Formula, Space group, Case, Theory, Remark, Result, measured
CdZnSeTe, "R3m, #160", -, Stillinger-Weber (force field), -, atomic volume 28 Å³ per atom, -
C49 TiSi2, "Cmcm, #63", "neutral Si antisite on the Ti site, 30-atom cell", r²SCAN, -, "avg. 1NN radial relaxation around the defect (+ outward, − inward) -0.003 Å; maximum displacement of a host atom from its unrelaxed position 0.089 Å", -
In2Ga2Se3Te, "P3m1, #156", "Sn replacing Ga (site 2 of 2), 1 in 8", optB86b-vdW, doubtful: it includes the strain energy of another functional's geometry, energy of substitution 0.8 eV, -
AgCu2Al3O6, C2/m, -, GGA-PBEsol, -, lowest zone-centre optic mode frequency (negative when imaginary) 77.38 1/cm, -
BP, "P63/mmc, #194", "two-dimensional (2D) nanosheet, 2 layers", r²SCAN, -, ionization potential (IP) 5.3 eV, -
Ti2BC, "P21/m, #11", "(100) surface plane, 8.7 Å film", rev-vdW-DF2, -, workfunction 3.5 eV, -
D022-TiGa3, I4/mmm, -, GGA-PBEsol, -, density of states within about 0.2 eV of the Fermi energy 0.373 states/eV per atom; ⟨vF⟩ 5.406 10⁵ m/s, -
VSe2, "P-3m1, #164", "two-dimensional (2D) nanosheet, 4 layers", LDA, not the ground state; doubtful, workfunction 5.3 eV, "VSe2 (P-3m1): work function = 5 eV (film, 1 layer, 300 K, synchrotron photoemission)"
Zn4GeSiO8, "I-4, #82", "neutral Zn self-interstitial, 28-atom cell, from the pure elements", GGA-PBEsol, -, ΔEf 3.1 eV, -
Sc3GaBAlN6, Cm, -, GGA-PBEsol, -, theoretical density 3.942 g cm⁻³; mean distance to the closest neighbouring atom 1.851 Å; a-axis length 11.12 Å; b 3.332 Å; unit-cell edge length c 7.456 Å; cell angle beta (conventional cell) 95.25 deg, -
tetragonal BiOCl, P4/nmm, "sheet, 1 layer", revTPSS, -, ionization potential (IP) 7.5 eV, -
Ca, -, "(110)-oriented slab, about 10 Å thick, with Ba for the outermost Ca", GGA-PBE, -, density of states within about 0.2 eV of the Fermi energy 1.549 states/eV per atom, -
beta-Si3N4, -, "(0001) surface plane, 5.9 Å film", LDA, -, ionization potential (IP) 6.6 eV, -
fluorite-type LaH2, -, "(111) surface plane, 9.7 Å film", r2SCAN+D4, -, surface energy 0.8 J m⁻², -
Co2AlBi, "P21, #4", "(001) surface plane, 15.0 Å film", GGA-PBEsol, doubtful: it includes the strain energy of another functional's geometry, surface energy 1.2 J m⁻², -
HfZrN2, P4/mmm, "(110) surface, 6.8 Å film", optB88-vdW, doubtful: it includes the strain energy of another functional's geometry, surface energy 1.8 J m⁻², -
Lu2Si2O7, "C2/m, #12", "(110) surface plane, 15.9 Å film", GGA-PBE, -, electron affinity (EA) 2.5 eV, -
Ag3Sn, Pmmn, "(100) surface, 4.7 Å film", LDA, -, workfunction 4.8 eV, -
ScCuS2, P3m1, -, GGA-PBE, doubtful: it includes the strain energy of another functional's geometry, formation enthalpy -1.3 eV per atom, -
MgCdZnS3, C2221, -, PET-OMAD-S (machine-learned potential), -, isotropic shear modulus μ (Hill approximation) 20.61 GPa; Young's modulus (Voigt–Reuss–Hill average) 55.77 GPa; highest zone-center phonon frequency of the computed cell 370.1 1/cm; formation energy referenced to the I-4m2 phases of Cd2ZnS3 and Mg2ZnS3 -0.846 meV/atom; Hill-averaged Poisson ratio 0.353; polycrystalline longitudinal elastic wave velocity vl 4.919 km/s, -
Heusler VMn2Al, "Fm-3m, #225", "Ga replacing Al, 12.5% Ga", GGA-PBEsol, "doubtful: the average over energy may be far from the value at the Fermi level itself, and can even change the other way", spin polarization near the Fermi level -75.76 %, -
KO, "P-62m, #189", "N replacing O (site 1 of 2), 1 in 18", revPBE, doubtful: it includes the strain energy of another functional's geometry, energy of substitution 2.9 eV, -
Li4BaN2, "I41/amd, #141", -, PET-OMAD-S (machine-learned potential), -, formation enthalpy -0.5 eV per atom, -
Bi2SbAsSeTe5, "Pm, #6", -, PBE+D3(BJ), -, atomic volume 31 Å³ per atom, -
3R-WS2, "R3m, #160", "two-dimensional (2D) nanosheet, 3 layers", HSE06@PBE, -, computed bandgap energy 1.6 eV, "WS2 (R3m): optical gap = 2.0 eV (nanostructure, 1 layer, 295 K, photoluminescence)"
Ta2O5, Pmmn, "(010) surface, 19.5 Å film", MACE-MPA-0 (machine-learned potential), doubtful, surface energy 0.7 J m⁻², -
ordered Cd0.5Zn0.5S, "P3m1, #156", -, GGA-PBE, -, a-axis length 4.008 Å; unit-cell edge length c 13.26 Å, -
MgZn5O6, "P3m1, #156", -, r²SCAN, -, directionally averaged hole effective mass (harmonic mean) 0.727 m0, -
Pb3S2Se, "P-3m1, #164", "Cl replacing S, 1 in 8", optB88-vdW, -, computed largest gap near EF 0.296 eV; computed highest occupied to lowest unoccupied eigenvalue gap 0.000 eV, -
BAs, -, "C replacing As in a sheet, 1 in 16", GGA-PBE, doubtful, workfunction 5.2 eV, -
HfO2, -, "(100)-oriented slab, about 8 Å thick", HSE06@PBE, -, ionization potential (IP) 8.4 eV, -
ordered GaTe0.5Se0.5, "P-3m1, #164", "two-dimensional (2D) nanosheet, 1 layer", PBEsol+D3, doubtful, electron affinity (EA) 3.8 eV, -